Task: estimate the DFT-r2SCAN result for T1-phase NaNbO3.
Answer: theoretical band gap 2.2 eV
As measured, NaNbO3 (Pbcm) has a band gap of 3.4 eV (approximate typical value).

Task: estimate the HSE06@PBE result for wurtzite TeZn.
Answer: theoretical band gap 2.3 eV
Measurements on TeZn (P63mc) find a band gap of 2.3 eV (nanostructure, micro-photoluminescence of single nanowires at room temperature).